Formula & Space group & Case & Theory & Result & experimental value \\
\hline
15R-SiC & R3m & - & DFT-PBE & lowest q = 0 optical phonon frequency ν_opt (minus sign if imaginary) 162.8 1/cm; orientationally averaged electronic relative permittivity ε_r,∞ 7.114; n_avg (long-wavelength limit, mean over directions) 2.667; optical birefringence (extraordinary minus ordinary) 0.049 & electronic permittivity = 6.52 (15R, in the basal plane, 300 K), refractive index = 2.69 (15R, at 589.5 nm, along c, 300 K); SiC (15-layer polytype, R3m): size of the birefringence = 0.0474 (doped, at 584 nm, interference fringes in a prism) \\
Ge3Si2 & R-3m & +1.2% biaxial strain in the (0001) plane & GFN1-xTB (tight binding) & strain energy 3.132 meV atom⁻¹; ⟨σ_∥⟩ (tension positive) 1.757 GPa & - \\
monoclinic Sc₄GaN₅ & C2/m & - & DFT-PBEsol & volume per atom 10.9 Å^3/atom & - \\
monoclinic W₂Nb₂SeTe₇ & Pm & - & rev-vdW-DF2 & volume per atom 25.4 Å^3/atom & - \\